Calculated properties

- YCo2B2 (I4/mmm): r2SCAN+rVV10 N(E) within ~0.2 eV of EF 0.308 states/eV per atom
- Nb2WCN2 (P3m1): r²SCAN N(E) within ~0.2 eV of EF 0.143 states/eV per atom, polycrystalline shear modulus in the Voigt-Reuss-Hill approximation 235.5 GPa, Young's modulus E in the Hill approximation 576.2 GPa, C11 626.3 GPa, C12 231.0 GPa, C13 147.8 GPa
- ScAgSe2 (No. 164), (0001) in-plane biaxial strain of +0.75%: GGA-PBEsol lowest ω_opt(Γ) (< 0 if imaginary) 61.33 1/cm, orientation-averaged phonon thermal conductivity at 300 K 1.153 W m⁻¹ K⁻¹, lattice thermal conductivity perpendicular to the c axis at 300 K 1.292 W m⁻¹ K⁻¹, lattice thermal conductivity in the c direction at 300 K 0.876 W m⁻¹ K⁻¹, average lattice thermal conductivity of the isotopically pure crystal at 300 K 1.155 W m⁻¹ K⁻¹
- KLiSe (No. 129), (110) in-plane biaxial strain of -0.75%: GGA-PBEsol lowest ω_opt(Γ) (< 0 if imaginary) 92.17 1/cm, orientation-averaged phonon thermal conductivity at 300 K 3.970 W m⁻¹ K⁻¹, lattice thermal conductivity perpendicular to the c axis at 300 K 4.760 W m⁻¹ K⁻¹, lattice thermal conductivity in the c direction at 300 K 2.393 W m⁻¹ K⁻¹, average lattice thermal conductivity of the isotopically pure crystal at 300 K 4.217 W m⁻¹ K⁻¹
- NaCl-type CaSe, uniaxially strained by +1% along [001]: GGA-PBEsol bulk elastic modulus 51 GPa; vs expt.: unstrained CaSe (rock-salt, Fm-3m): bulk modulus = 49 GPa
- BAlN2 (No. 115): GGA-PBEsol elastic Debye temperature θD 1193 K
- hcp Hf (P63/mmc): GGA-PBEsol a-axis lattice constant 3.160 Å, lattice parameter c 5.001 Å, ρ 13.71 g cm⁻³, average nearest-neighbor distance 3.095 Å, min. Hf–1NN distance 3.095 Å, maximum first-shell bond length around hafnium 3.160 Å; vs expt.: a = 3.194, c = 5.051 Å (hcp, 298 K, average for 100% Hf samples), density = 13.28 g/cm³ (hexagonal, 293 K)
- rhombohedral Sb (No. 166), under 2 GPa pressure: GGA-PBEsol intraband plasma energy for polarisation parallel to the basal plane 3.305 eV, c-axis Drude plasma frequency 2.084 eV, product of resistivity and electron mean free path, averaged over directions 56.62 10⁻¹⁶ Ω m², bulk resistivity × MFP, basal plane 47.58 10⁻¹⁶ Ω m², ρλ along the c-axis 91.33 10⁻¹⁶ Ω m²
- BN (P-6m2), +3% biaxial strain in the (0001) plane: DFT-LDA calculated bandgap 4.03 eV; vs expt.: unstrained BN (P-6m2): optical gap = 6.04 eV (deep-UV cryogenic micro-photoluminescence of the exciton)
- SiSn (No. 186): PBE0 calculated minimum direct band gap 1.507 eV
- wurtzite BP, (11-20) in-plane biaxial strain of -2.4%: GFN1-xTB (tight binding) average volume per atom 11.5 Å3/atom; vs expt.: unstrained BP (F-43m): volume = 11.68 Å³/atom (diffraction)
- KYS2 (No. 166): GGA-PBEsol average volume per atom 25.0 Å3/atom; vs expt.: volume = 25.54 Å³/atom (293 K, diffraction)